Experimentally, NaBr (Fm-3m) has a Poisson's ratio of 0.26 (cubic, 293 K, polycrystal average from single-crystal data), a longitudinal speed of sound of 3.33 km/s (298 K), a transverse speed of sound of 1.912 km/s (rock salt, 300 K, Hill average of single-crystal elastic constants, ultrasonic pulse) and a Debye temperature of 225 K (from elastic constants at 4.2 K). With GGA-PBEsol, we obtain for rocksalt sodium bromide (Fm3̄m) a Poisson's ratio (Hill average) of 0.263, a longitudinal speed of sound in a polycrystal of 3.402 km/s, a transverse speed of sound in a polycrystal of 1.929 km/s and an elastic Debye temperature of 215.4 K.
With GGA-PBEsol, we obtain for cubic Na₃AgF₃Br (Pm3̄m) a Poisson's ratio (Hill average) of 0.305, a longitudinal speed of sound in a polycrystal of 3.993 km/s, a transverse speed of sound in a polycrystal of 2.114 km/s and an elastic Debye temperature of 273.7 K.